## ordered CuIn0.5Ga0.5O2 (space group C2/m), uniaxial strain ∥ [001]: +2%, transverse dimensions constant
LDA results
remark: doubtful
hole mass (harmonic mean over directions): 2.412 m_e

## ordered Hf0.25Zr0.75O2 (space group P-4m2), -1.5% (001) biaxial strain
AM05 results
hole mass (harmonic mean over directions): 1.191 m_e

## TiWO5 (space group C2)
r²SCAN results
remark: doubtful
hole mass (harmonic mean over directions): 3.157 m_e

## Na2MgSiO4 (space group C2221)
LAK results
hole mass (harmonic mean over directions): 3.212 m_e

## CsCuCl3 (space group C2221), under biaxial strain of +1% in the (001) plane, other dimensions fixed
PBEsol results
hole mass (harmonic mean over directions): 2.548 m_e
energy relative to the unstrained cell: 0.308 meV/atom
mean in-plane stress, positive in tension: 0.372 GPa

## ordered AlAs0.5Sb0.5 (space group R3m)
PBE+D3(BJ) results
hole mass (harmonic mean over directions): 0.203 m_e
shear modulus (Hill average): 34.92 GPa
Young's modulus (Hill average): 87.88 GPa
elastic constant C11: 112.7 GPa
elastic constant C12: 36.58 GPa

## KY2CuS4 (space group Cmcm), -0.5% (001) biaxial strain
PBEsol results
hole mass (harmonic mean over directions): 0.639 m_e
energy relative to the unstrained cell: 0.414 meV/atom
mean in-plane stress, positive in tension: -0.608 GPa

## Au2GeS3 (space group Cc)
optB88-vdW results
hole mass (harmonic mean over directions): 0.404 m_e

## Al3P2As (space group Cm), fixed Ga3P2As cell
r²SCAN results
hole mass (harmonic mean over directions): 0.421 m_e

## Li16Nb2N8O (space group R-3)
PBE results
remark: doubtful
hole mass (harmonic mean over directions): 2.961 m_e

## NaBiS2 (space group I41/amd), +3% (001) biaxial strain
r²SCAN results
hole mass (harmonic mean over directions): 0.219 m_e
energy relative to the unstrained cell: 19.23 meV/atom
mean in-plane stress, positive in tension: 4.185 GPa

## GeBi2Te4 (space group R-3m), at 3 GPa
PBE results
hole mass (harmonic mean over directions): 0.037 m_e

## Mn2SeSO8 (space group Amm2), under biaxial strain of +2% in the (001) plane, other dimensions fixed
PBE results
hole mass (harmonic mean over directions): 1.165 m_e
largest spin moment on one atom: 4.513 μB
energy relative to the unstrained cell: 3.429 meV/atom
mean in-plane stress, positive in tension: 2.400 GPa

## Mg8S3Se3Te2 (space group P3m1)
LDA results
hole mass (harmonic mean over directions): 0.480 m_e

## monoclinic ZrMo2O8 (space group C2/c), +1.5% (010) biaxial strain
PBE results
remark: doubtful
hole mass (harmonic mean over directions): 2.040 m_e

## RbOH (space group Cmcm), +4.5% shear deformation between [010] and [001]
TPSS results
remark: doubtful: it relaxed to a cell whose proportions differ from the given one's by over 8%
hole mass (harmonic mean over directions): 2.182 m_e
energy relative to the unstrained cell: 0.237 meV/atom
shear stress: 0.088 GPa

## ordered PbZr0.5Hf0.5O3 (space group Fm-3m)
PBE results
remark: doubtful
hole mass (harmonic mean over directions): 1.651 m_e

## ordered Ba0.5Sr0.5HfO3 (space group Pmm2)
PBE+rVV10L results
remark: doubtful
hole mass (harmonic mean over directions): 1.234 m_e

## ZnCdRh4O8 (space group F-43m)
PBE results
remark: doubtful
hole mass (harmonic mean over directions): 2.202 m_e

## Mg3Ti2O7 (space group Cmc21), +2.4% (001) biaxial strain
PBEsol results
remark: doubtful
hole mass (harmonic mean over directions): 1.061 m_e

## CdBe3Te4 (space group Cm)
PBEsol results
hole mass (harmonic mean over directions): 0.355 m_e
shear modulus (Hill average): 28.17 GPa
Young's modulus (Hill average): 71.90 GPa
Poisson's ratio (Hill average): 0.276
longitudinal speed of sound in a polycrystal: 4.103 km/s

## YSc2In2N5 (space group R3m), +0.75% uniaxial strain along [11-20]
PBE results
hole mass (harmonic mean over directions): 0.416 m_e

## cubic CsPbBr3 (space group Pm-3m), at 2 GPa
PBE+D3(BJ) results
hole mass (harmonic mean over directions): 0.108 m_e
experimental value: CsPbBr3 (Pnma) at ambient pressure: hole mass 0.24 m_e (single crystal, angle-resolved photoelectron spectroscopy)

## Ti3SiO8 (space group P2/m)
LAK results
hole mass (harmonic mean over directions): 1.962 m_e